Calculated properties

TiTaTe4 in P-3m1, -4.5% uniaxial strain along [11-20]; PBE+D3(BJ); mean strain normal to the load axis 1.371 %
Pb$_2$ZnS$_3$ in P-3m1; PBE; mean atomic volume 23 A^3/atom
Re$_3$Ir in I4/mmm, ε$_{biax}$ = +1% in the (001) plane; PBEsol; mean atomic volume 15 A^3/atom
PtPdCo$_2$Ge$_4$ in Pm; PET-OMat-S (machine-learned potential); mean atomic volume 15 A^3/atom
TaNbVN3 in P-6, -3% biaxial strain in the (0001) plane; PET-MAD-S 1.6 (machine-learned potential); mean atomic volume 10 A^3/atom
CaTiO3 in Pm-3m, on the lattice of SrTiO3; PBE0; calculated energy band gap 4.0 eV [observed: unstrained CaTiO3 (orthorhombic perovskite, Pnma): band gap 3.5 eV]
cubic ZrO2 in Fm-3m; PBEsol; mean atomic volume 11 A^3/atom [observed: volume 10.99 Å³/atom (diffraction)]
Sn2GeSi in R3m, +3.6% biaxial strain in the (0001) plane; GFN1-xTB (tight binding); strain energy 21.87 meV/atom; ⟨σ$_∥$⟩ (tension positive) 3.661 GPa
SrIr$_2$ in Fd-3m; WC (remark: doubtful: it includes the strain energy of another functional's geometry); E$_{form}$ -0.2 eV atom⁻¹
K$_2$TaNbO$_6$ in P4/mmm; r2SCAN+rVV10 (remark: doubtful); directionally averaged hole effective mass (harmonic mean) 1.614 mₑ
CuAu$_3$ in Pm-3m; PBEsol; mean atomic volume 16 A^3/atom [observed: volume 15.76 Å³/atom (diffraction)]
Cs$_2$NiO$_2$ in I4/mmm, ε$_{biax}$ = -2.4% in the (001) plane; PBEsol; lattice parameter along the a axis 4.248 angstrom; unit-cell parameter c 13.66 angstrom; volumetric mass density 4.804 g cm⁻³; mean nearest-neighbour distance 2.220 angstrom; shortest Cs–neighbor distance in the first coordination shell 3.026 angstrom; distance from cesium to the furthest atom in its first coordination sphere 3.098 angstrom [observed: unstrained Cs2NiO2 (I4/mmm): a = 4.407, c = 13.561 Å (298 K, powder X-ray diffraction)]
ZrHfO$_4$ in P-4m2, ε$_{biax}$ = +1% in the (001) plane; PET-OMat-S (machine-learned potential); mean atomic volume 12 A^3/atom
Al4P3As in Cm; GFN1-xTB (tight binding); elastic Debye temperature θ$_D$ 438.2 K
GeTe in P63/mmc; optB88-vdW; elastic Debye temperature θ$_D$ 240.3 K [observed: GeTe (R3m): Debye temperature 166 K (calorimetric, from liquid-helium-range heat capacity)]
BiAlO$_3$ in P6$_3$/mmc; PBE; mean atomic volume 13 A^3/atom
NbVSe$_5$ in Cm; WC; E$_{form}$ -0.4 eV atom⁻¹
Pb2BiPS6 in C2/m; PBE (remark: doubtful); average DOS within approximately ±0.2 eV of the Fermi level 0.233 states/eV per atom
In3AlP4 in R3m; PET-OMAD-S (machine-learned potential); mean atomic volume 24 A^3/atom
Bi$_2$Te$_2$Se, freestanding sheet, ε$_{biax}$ = +1.6% in plane; PBEsol+D3(BJ); directionally averaged hole effective mass (harmonic mean) 0.570 mₑ
Ag$_2$CdIn$_2$S$_5$ in P3m1; PBE+D3(BJ); E$_{form}$ -0.3 eV atom⁻¹
ScGa$_2$AlO$_6$ in R3; PBEsol; directionally averaged hole effective mass (harmonic mean) 2.028 mₑ; Hill-averaged shear modulus G$_H$ 95.39 GPa; Hill-averaged Young's modulus 248.4 GPa; elastic constant C$_{11}$ 374.4 GPa; elastic constant C$_{12}$ 176.0 GPa
anti-K2NiF4-type Ba$_4$Sb$_2$O; MACE-MPA-0+D3(BJ) (machine-learned potential); mean atomic volume 36 A^3/atom [observed: volume 33.55 Å³/atom (diffraction)]
tetragonal Pt$_2$Si, ε$_{biax}$ = +2.4% in the (110) plane; PBEsol; mean atomic volume 16 A^3/atom [observed: unstrained Pt2Si (I4/mmm): volume 15.49 Å³/atom (diffraction)]
SnSi$_5$ in Imm2; WC; calculated minimum direct band gap 0.485 eV
SiGe in P3m1, ε$_{biax}$ = -3% in the (11-20) plane; r²SCAN; calculated energy band gap 0.0 eV [observed: Si0.5Ge0.5 (alloy, amorphous): optical gap 1.43 eV (film, hydrogenated a-Si,Ge:H, about 50 at.% Ge, magnetron sputtered, Tauc plot)]
Mn$_2$SbPSe$_6$ in R3, ε$_{biax}$ = -2.4% in the (0001) plane; rVV10; (0001) out-of-plane strain 3.791 %
NiCuAl in F-43m, cell parameters taken from PtCuAl; r²SCAN; magnetization M 0.0 Bohr magnetons per atom
GeSi$_2$O$_6$ in C2, ε$_{biax}$ = +0.8% in the (001) plane; SevenNet-l3i5 (machine-learned potential); mean atomic volume 14 A^3/atom
AlGaN2 in P4/mmm, -0.5% uniaxial strain along [110]; PBE+D3; mean atomic volume 9 A^3/atom
TaNb2N3 in P-3m1, at 5 GPa; vdW-DF; average DOS within approximately ±0.2 eV of the Fermi level 0.448 states/eV per atom
ZnVAsO$_6$ in Cm; r²SCAN; effective mass of electrons 2.49 mₑ